Calculated properties

| crystal | symmetry | system | method | remark | result | lab value |
|---|---|---|---|---|---|---|
| Zr2AlC MAX phase | P63/mmc | - | DFT (PBEsol) | - | density of electronic states g(E) within roughly 0.2 eV on either side of the Fermi level 0.322 states/eV per atom | - |
| thortveitite-type zinc pyrovanadate | - | -3.6% uniaxial strain along [100] | PBE0 | - | computed min. direct gap 4.290 eV | - |
| Pb5Ge11 | P3m1 | +1% biaxial strain in the (0001) plane | PET-OMat-S (machine-learned potential) | - | V/N 30 Å³ per atom | - |
| wurtzite indium monoarsenide | - | +2% uniaxial strain along [1-100], other dimensions held | GFN1-xTB (tight binding) | - | energy relative to the unstrained structure 2.541 meV per atom; uniaxial stress (+ tensile, − compressive) 1.428 GPa | - |
| RbGaO2 | Fd-3m | -1% biaxial strain in the (001) plane | DFT (PBEsol) | - | V/N 18 Å³ per atom | - |
| PdNi3Si2 | P-3m1 | - | LAK | - | density of electronic states g(E) within roughly 0.2 eV on either side of the Fermi level 0.519 states/eV per atom | - |
| CaMnTe2 | C2/m | - | DFT (PBE) | - | formation energy from the elements -0.8 eV/atom | - |
| Li2CrF6 | P42/mnm | +1% uniaxial strain along [001], other dimensions held | vdW-DF-C09 | - | net magnetic moment μ 0.2 μB per atom | - |
| SiSe2 (silicon(IV) selenide) | P6222 | - | DFT (PBEsol) | - | V/N 31 Å³ per atom | SiSe2 (Ibam): volume = 28.25 Å³/atom (diffraction) |
| Co6Mn | P-3m1 | - | PET-OMat-S (machine-learned potential) | without LO-TO splitting | highest phonon wavenumber at q = 0 (without LO–TO splitting) 274 1/cm | - |
| fluorite-type Al2Cu | Fm-3m | at 5 GPa | EAM (force field) | - | lowest zone-center optical phonon frequency (negative if imaginary) 250.2 1/cm | - |
| Hf3Nb3C5 | Cm | - | MACE-MPA-0 (machine-learned potential) | - | V/N 13 Å³ per atom | - |
| ZrHfO4 | P-4m2 | - | DFT-LDA | - | formation energy from the elements -3.9 eV/atom | - |
| W4MoC5 | Cm | -3% uniaxial strain along [010] | DFT-LDA | - | density of electronic states g(E) within roughly 0.2 eV on either side of the Fermi level 0.161 states/eV per atom | - |
| GeSi5C5Sn | R3 | +1% biaxial strain in the (0001) plane | MS2 | - | V/N 13 Å³ per atom | - |
| CdGa2SnO6 | P-3m1 | +2% biaxial strain in the (0001) plane | CHGNet 0.3.0+D3(BJ) (machine-learned potential) | - | energy relative to the unstrained structure 0.963 meV per atom; average in-plane normal stress (+ tensile, − compressive) -0.338 GPa | - |
| Ga2Al2PSb3 | Pm | +2.25% biaxial strain in the (001) plane, other dimensions held | PBE+D3 | - | energy relative to the unstrained structure 11.04 meV per atom; average in-plane normal stress (+ tensile, − compressive) 2.723 GPa | - |
| ZrHfN2 | P4/mmm | - | DFT (PBEsol) | - | formation energy from the elements -2.0 eV/atom | - |
| NbMoS4 | P-6m2 | - | rVV10 | - | density of electronic states g(E) within roughly 0.2 eV on either side of the Fermi level 0.458 states/eV per atom | - |
| Sn3Ge3Si4 | Imm2 | -0.75% uniaxial strain along [010] | r2SCAN+rVV10 | doubtful | density of electronic states g(E) within roughly 0.2 eV on either side of the Fermi level 0.061 states/eV per atom | - |
| Pt2AgCu5 | Cmmm | +1.5% biaxial strain in the (010) plane | SevenNet-l3i5 (machine-learned potential) | - | V/N 14 Å³ per atom | - |
| SrCaCd4Bi4 | P2/m | +3% biaxial strain in the (001) plane, other dimensions held | PBE+D3(BJ) | doubtful: the average over energy may be far from the value at the Fermi level itself, and can even change the other way | density of electronic states g(E) within roughly 0.2 eV on either side of the Fermi level 0.050 states/eV per atom | - |
| RuCoCuAl3 | Amm2 | +2.4% uniaxial strain along [100], other dimensions held | DFT (PBE) | - | mean nearest-neighbour distance 2.546 angstrom; shortest Cu–neighbor distance in the first coordination shell 2.578 angstrom; longest center-to-vertex distance in the Cu coordination polyhedron 3.079 angstrom | - |
| hexagonal La2O3 | P-3m1 | - | HSEsol | - | computed electronic band gap 5.3 eV | band gap = 5.8 eV (hexagonal) |